Calculated properties

[rVV10] GeBiSbTe4 (space group R3m), +1.6% biaxial strain in the (0001) plane: (0001) out-of-plane strain = -1.710 %
[HSE06@PBE] MgCd3Zn2S6 (space group P3m1, trigonal): calculated min. direct gap = 2.396 eV
[GGA-PBE] SrPbRu2O6 (space group I-42m, tetragonal): total magnetic moment per atom = 0.32 μ_B/atom
[GGA-PBEsol] CsCl-type IrAl: ΔHf = -0.94 eV per atom; vs observed: formation enthalpy = -185 kJ/mol (give or take 0.018, by direct synthesis calorimetry)
[PET-OMAD-S (machine-learned potential)] ordered Sn0.75Si0.25 (space group P-4m2, tetragonal): volume per atom = 30.6 A^3/atom
[SevenNet-0 (machine-learned potential)] WRe7 (space group Pmmm, orthorhombic), -1.5% uniaxial strain parallel to [100]: volume per atom = 15.1 A^3/atom
[PBE0@PBE] cubic In2Ge2O7: calculated bandgap = 3.74 eV; vs observed: In2Ge2O7 (C2/m): band gap = 4.43 eV
[GGA-PBEsol] PbHgSSe (space group P4/mmm, tetragonal): volumetric mass density = 8.886 g/cc, mean nearest-neighbor separation = 2.872 angstrom, a-axis length = 4.062 angstrom, unit cell dimension c = 5.876 angstrom, average distance from the Hg site to its 6 nearest neighbors = 2.894 angstrom
[GGA-PBEsol] Ag2VNbO6 (space group Fm-3m, cubic): CBM effective mass = 0.27 m_e
[MACE-MPA-0 (machine-learned potential)] ZrTiSi2 (space group Pmm2): volume per atom = 16.6 A^3/atom
[GGA-PBE] Fe3Co2Cu7 (space group P-4m2), at 4 GPa: density of states within about 0.4 eV of the Fermi energy = 0.871 states/eV per atom, near-EF spin polarization = -62.12 %, maximum site-projected spin moment = 2.610 μ_B
[GGA-PBE] Tm2V6Mn2Fe9 (space group R-3m): a-axis length = 8.668 angstrom, unit cell dimension c = 11.74 angstrom